First-principles data

Crystal; Space group; Theory; Remark; Volume [Å³ per atom]; lab value
orthorhombic KCaClBr2; Cmcm, orthorhombic; SevenNet-0 (machine-learned potential); -; 31.9; -
LaAlSe2; Pmc21; PET-OMat-S (machine-learned potential); -; 25.1; -
tetragonal InGaP2; P4/mmm, tetragonal; GGA-PBEsol; -; 18.5; -
hexagonal ScPd6Pb2; P-62m, hexagonal; HISS; -; 17.5; -
tetragonal CsK2InBr4; I4/mmm, tetragonal; r²SCAN+rVV10; -; 38.7; -
orthorhombic RuCrO4; Cmmm, orthorhombic; GGA-PBEsol; -; 9.8; -
hexagonal La3NiIr2Zn3; P-62m, hexagonal; GGA-PBEsol; -; 19.8; -
tetragonal V4CrCo; P4/mmm, tetragonal; r²SCAN; -; 12.3; -
cubic uranium arsenide; Fm-3m, cubic; SevenNet-0 (machine-learned potential); -; 24.2; volume = 23.96 Å³/atom (diffraction)
monoclinic Cs2Zn2STe2; C2/m, monoclinic; PET-OMat-S (machine-learned potential); -; 35.5; -
tetragonal Mg2AgGaSe4; I-42m, tetragonal; r²SCAN; -; 25.6; -
Pd8Bi3P; Cm; PET-MAD-S 1.6 (machine-learned potential); doubtful: it relaxed to a cell whose proportions differ from the given one's by over 8%; 18.1; -